First-principles data

## BaHI (#129)
GGA-PBEsol results
volume: 27.4 Å³ per atom
lab value: volume 30.56 Å³/atom (diffraction)

## Cu₂Au (#63)
BLYP results
remark: doubtful: it includes the strain energy of another functional's geometry
energy of formation: 0.02 eV per atom

## Ni₂Rh₄WTa (#8), 2 + 2 superlattice
PET-OMat-S (machine-learned potential) results
bulk modulus: 254 GPa

## ordered K₀.₅Na₀.₅NbO₃ (#99), 1 + 1 superlattice
GGA-PBEsol results
calculated band gap: 1.53 eV

## Ca2Eu2As2O (I4/mmm), 1 + 1 superlattice
PBEsol+SOC results
density of states within about 0.4 eV of the Fermi level: 1.575 states/eV per atom
largest spin moment on one atom: 6.563 μB
largest orbital moment on one atom, in size: 0.278 μB

## Ti₂PbBaO₆ (#99), 2 + 2 superlattice
HSE results
median energy of the optical transitions: 7.999 eV

## Ni₆PtMn (#123), 1 + 1 superlattice
DFT-LDA results
bulk modulus: 233 GPa

## ordered Ba₀.₅Sr₀.₅MgSi (#99)
HSE results
density of states within about 0.4 eV of the Fermi level: 0.069 states/eV per atom

## WRuO₄ (#65), 1 + 1 superlattice
WC results
energy of formation: -1.67 eV per atom

## Ca3MgC (Pm-3m)
PET-MAD-S 1.6 (machine-learned potential) results
bulk modulus: 32 GPa

## SiP, two-dimensional crystal, two layers, turned 180°, P over a hollow
vdW-DF3-opt2 results
binding energy of the two layers: 0.325 J/m²

## PtMnSe₄ (#12)
rev-vdW-DF2 results
largest spin moment on one atom: 2.823 μB

## TaNbCSe2, sheet, two layers, parallel, Se over Se
rev-vdW-DF2 results
remark: doubtful
density of states within about 0.2 eV of the Fermi level: 0.230 states/eV per atom

## NbSeS (#164), 2 + 2 superlattice
r2SCAN+D3(BJ) results
volume: 20.5 Å³ per atom

## Al₂ZnCu₄Mn (#123)
vdW-DF-cx results
density of states within about 0.4 eV of the Fermi level: 0.380 states/eV per atom
spin polarisation near the Fermi level: -19.20 %
largest spin moment on one atom: 3.045 μB

## Al₄IrCu (#123), 1 + 1 superlattice
BEEF-vdW results
volume: 16.8 Å³ per atom

## NiFeTa₃ (#67), 2 + 2 superlattice
r²SCAN results
energy of formation: -0.05 eV per atom

## Nb₂InScO₈ (#4), 2 + 2 superlattice
HSE results
volume: 11.8 Å³ per atom

## MnSeTe, two-dimensional crystal
mTASK results
remark: doubtful
work function: 4.58 eV

## ZrSnS4 (I-4)
GGA-PBEsol results
bulk modulus: 10 GPa

## CuV₅ (#123)
GGA-PBEsol results
energy of formation: 0.05 eV per atom

## NiPtCu6 (P4/nmm), 2 + 2 superlattice
BLYP results
remark: doubtful: it includes the strain energy of another functional's geometry
energy of formation: -0.03 eV per atom

## ZrSrN₂ (#166)
GGA-PBEsol results
remark: doubtful: the gap is so narrow that the bands may be inverted
hole mass (harmonic mean over directions): 0.408 m_e

## MoVHf₈ (#10), 1 + 1 superlattice
BEEF-vdW results
net moment: 0.19 μB per atom

## MgZnSn2Sb4 (I-4), 1 + 1 superlattice
r²SCAN results
energy of formation: -0.15 eV per atom

## delafossite AlCuO₂ (#166)
DFT-LDA results
energy of formation: -2.37 eV per atom

## Co₃Nb₂Ge (#194)
MACE-MPA-0 (machine-learned potential) results
energy of formation: -0.32 eV per atom

## ordered Ba₀.₅Sr₀.₅AuAs (#164), 1 + 1 superlattice
optPBE-vdW results
energy of formation: -0.98 eV per atom

## ordered BaZn₀.₅Hg₀.₅O₂ (#10), 1 + 1 superlattice
SevenNet-l3i5 (machine-learned potential) results
volume: 24.2 Å³ per atom

## NiCoPtIr₃ (#7), 2 + 2 superlattice
r²SCAN results
density of states within about 0.4 eV of the Fermi level: 1.075 states/eV per atom
spin polarisation near the Fermi level: -19.93 %
largest spin moment on one atom: 2.129 μB

## GaCuHf (#194)
MACE-MPA-0 (machine-learned potential) results
volume: 16.2 Å³ per atom

## AlMn₃Cr₂ (#123)
optB86b-vdW results
density of states within about 0.4 eV of the Fermi level: 0.881 states/eV per atom